1. smithsonite (ZnCO3) (space group R-3c): PBE0 formation energy -1.5 eV per atom [observed: formation enthalpy -812.78 kJ/mol (smithsonite, 298 K)]
2. perovskite ScSmO3: PBE bulk modulus 161 GPa
3. Ca2N (space group R-3m): LDA bulk modulus 39 GPa [observed: bulk modulus 45 GPa (synchrotron powder XRD in a diamond-anvil cell at room temperature)]
4. chalcopyrite InLiTe2: B3LYP computed band gap 2.4 eV [observed: band gap 1.46 eV (chalcopyrite)]
5. Heusler GaHfNi2: vdW-DF-cx net magnetic moment 0.0 μB per atom
6. Al2ZnO4 spinel: optB88-vdW lattice constant a 8.144 Å [observed: a = 8.085 Å (gahnite, spinel, 299 K, X-ray diffraction)]
7. wurtzite CdS (space group P63mc): r2SCAN+rVV10 lattice constant a 4.146 Å, lattice constant c 6.731 Å [observed: a = 4.137, c = 6.717 Å (wurtzite)]
8. Sr2V3O18Se5 (space group Pnma): HSE06 (remark: in its own antiferromagnetic order) net magnetic moment 0.0 μB per atom
9. Mo4Y2O15 (space group P21/c), on the r2SCAN structure: CAM-B3LYP computed least direct gap 8.03 eV
10. inverse spinel CuFe2O4 (space group Imma): r2SCAN+U volume 11 Å³ per atom
11. MgCaSi2O6 diopside: revTPSS, Reuss's bound, as under hydrostatic pressure bulk modulus 105 GPa [observed: bulk modulus 108 GPa (diopside, Reuss average from single-crystal elastic constants)]
12. Rb2In2Te6O16 (space group P-1): HSEsol volume 17 Å³ per atom [observed: volume 17.27 Å³/atom (298 K, diffraction)]
13. YSAG (Al3Sc2Y3O12): PBE0 lattice constant a 12.320 Å [observed: a = 12.271 Å (garnet)]
14. Nowotny–Juza ZnLiN: BLYP formation energy -0.3 eV per atom [observed: formation enthalpy -137 kJ/mol (powder, high-temperature oxide melt drop solution calorimetry)]
15. alpha-Cr2O3: BLYP (remark: the highest polar mode's) TO phonon at Γ 562 cm⁻¹
16. Lu2O3 (space group Ia-3): PBE+D3 isotropic shear modulus 69.7 GPa, isotropic Young's modulus 182 GPa, isotropic Poisson's ratio 0.303, elastic constant C11 233 GPa, elastic constant C12 114 GPa, elastic constant C13 114 GPa [observed: shear modulus 69.31 GPa (Mn2O3 type, polycrystal, 293 K, 96% dense, resonance), Young's modulus 200 GPa (ceramic), Poisson's ratio 0.287 (polycrystal, 95.7% dense, 293 K, sonic resonance)]
17. CoP2 (space group P21/c), on the r2SCAN structure: PBEsol-1/2 computed band gap 0.7 eV [observed: band gap 0.34 eV (powder, temperature dependence of resistivity)]
18. Ba6Ge25 clathrate: AM05 lattice constant a 14.531 Å [observed: a = 14.563 Å (298 K, XRD)]
19. B2 NiTi: revPBE net magnetic moment 0.0 μB per atom
20. rhombohedral BiI3 (space group R-3): BLYP (remark: it relaxed far from the starting structure) volume 89 Å³ per atom [observed: volume 42.23 Å³/atom (diffraction)]
21. chalcopyrite FeAgSe2: vdW-DF2 spin moment of Fe 3.14 μB
22. NiTa2S5 (space group Cmcm): PBE0 computed least direct gap 1.24 eV [observed: optical gap 0.27 eV (for direct transitions, at an unstated temperature, by infrared spectroscopy, on a single crystal)]
23. M'-type TaYO4: PBE+D3 formation energy -3.3 eV per atom [observed: formation enthalpy -2067 kJ/mol (M' monoclinic, powder, 298 K, oxide melt solution calorimetry with literature oxide enthalpies)]
24. chalcopyrite CuGaS2 (space group I-42d): r2SCAN+D4 volume 18 Å³ per atom [observed: volume 18.72 Å³/atom (diffraction)]